| Crystal | Space group | System | measured | Method | Calculated Eg (direct) [eV] |
|---|---|---|---|---|---|
| trigonal ordered CdSe0.5Te0.5 | P3m1, No. 156 | (11-20) slab, t_film = 9.1 Å | - | DFT-PBE | 1.481 |
| polar orthorhombic hafnium oxide | Pca2_1, No. 29 | - | HfO2 (monoclinic, P21/c): smallest direct gap 5.61 eV (powder, 300 K, diffuse reflectance) | HSE06@PBE | 6.585 |